{"formula": "Si3CSn2", "sg": "P3m1, no. 156", "case": "+3% isotropic strain within the (0001) plane", "xc": "r²SCAN", "volume per atom [Å^3/atom]": 22.0}
{"formula": "cubic NbSrO3", "xc": "SevenNet-0 (machine-learned potential)", "volume per atom [Å^3/atom]": 13.7, "observed": "NbSrO3 (Pnma): volume 13.07 Å³/atom (diffraction)"}
{"formula": "LFP", "sg": "Fdd2, no. 43", "case": "NSP calculation", "xc": "PBE", "volume per atom [Å^3/atom]": 10.2, "observed": "LiFePO4 (Pnma): volume 10.41 Å³/atom (293 K, diffraction)"}
{"formula": "Be2KBO3F2", "sg": "R32, no. 155", "case": "-1.6% [11-20] uniaxial strain", "xc": "PBEsol", "volume per atom [Å^3/atom]": 11.8, "observed": "unstrained Be2KBO3F2 (R32): volume 11.78 Å³/atom (diffraction)"}
{"formula": "BST50", "sg": "Fm-3m, no. 225", "case": "+1.5% isotropic strain within the (001) plane", "xc": "r²SCAN", "volume per atom [Å^3/atom]": 12.6}
{"formula": "Pb2AuSi2", "sg": "Aea2, no. 41", "xc": "SevenNet-0 (machine-learned potential)", "volume per atom [Å^3/atom]": 23.4}
{"formula": "NiPt7Ge3Si5", "sg": "Pm, no. 6", "case": "+1.2% isotropic strain within the (001) plane", "xc": "MACE-MPA-0 (machine-learned potential)", "volume per atom [Å^3/atom]": 15.6}
{"formula": "AlSc3N4", "sg": "P4/mmm, no. 123", "xc": "PBEsol", "volume per atom [Å^3/atom]": 10.5}
{"formula": "AlMg", "sg": "R-3m, no. 166", "case": "-1% [1-100] uniaxial strain", "xc": "MEAM (force field)", "volume per atom [Å^3/atom]": 19.8}
{"formula": "Zn3SiO5", "sg": "P4/nmm, no. 129", "xc": "PBE", "volume per atom [Å^3/atom]": 11.0}
{"formula": "Ti2ZrSi2Ge", "sg": "Cmmm, no. 65", "xc": "rSCAN", "volume per atom [Å^3/atom]": 16.2}
{"formula": "Nb2SrLi2O7", "sg": "I4/mmm, no. 139", "case": "-3% isotropic strain within the (001) plane", "xc": "PBEsol", "volume per atom [Å^3/atom]": 11.5, "observed": "unstrained Nb2SrLi2O7 (I4/mmm): volume 11.76 Å³/atom (diffraction)"}
{"formula": "PBr3", "sg": "P63", "xc": "rev-vdW-DF2", "volume per atom [Å^3/atom]": 32.3}
{"formula": "Ni2CoFe", "sg": "Pmma, no. 51", "case": "-0.8% isotropic strain within the (001) plane", "xc": "MACE-MPA-0 (machine-learned potential)", "volume per atom [Å^3/atom]": 11.1}
{"formula": "potassium hexachlorotitanate", "sg": "P2_1/c, no. 14", "xc": "r²SCAN", "volume per atom [Å^3/atom]": 26.4, "observed": "K2TiCl6 (Fm-3m): volume 26.08 Å³/atom (diffraction)"}
{"formula": "Pt2Mo-type VNi2", "sg": "Immm", "xc": "PET-OMat-S (machine-learned potential)", "volume per atom [Å^3/atom]": 11.4, "observed": "volume 11.57 Å³/atom (diffraction)"}
{"formula": "wurtzite beryllium sulphide", "case": "under an applied pressure of 20 GPa", "xc": "PBE", "volume per atom [Å^3/atom]": 12.4}
{"formula": "B4N3Sb", "sg": "P3m1, no. 156", "xc": "PBEsol", "volume per atom [Å^3/atom]": 8.8}
{"formula": "TiZrHf2O8", "sg": "I-42m, no. 121", "case": "+2% [110] uniaxial strain", "xc": "r²SCAN", "volume per atom [Å^3/atom]": 10.9}
{"formula": "SeMoS6", "sg": "P4/mmm, no. 123", "case": "under an applied pressure of 4 GPa", "xc": "vdW-DF-C09", "volume per atom [Å^3/atom]": 25.7}
{"formula": "Ag3NaI4", "sg": "P-43m, no. 215", "case": "+0.75% isotropic strain within the (001) plane", "xc": "PBEsol", "volume per atom [Å^3/atom]": 36.0}
{"formula": "SbTe3", "sg": "R3m, no. 160", "xc": "PBEsol", "volume per atom [Å^3/atom]": 30.0}
{"formula": "ZnMgO2", "sg": "P4/mmm, no. 123", "xc": "rigid-ion Morse (force field)", "volume per atom [Å^3/atom]": 9.3}
{"formula": "tungsten triselenide", "sg": "P-42_1m, no. 113", "case": "+1.6% isotropic strain within the (001) plane", "xc": "PBE+D3(BJ)", "volume per atom [Å^3/atom]": 34.4}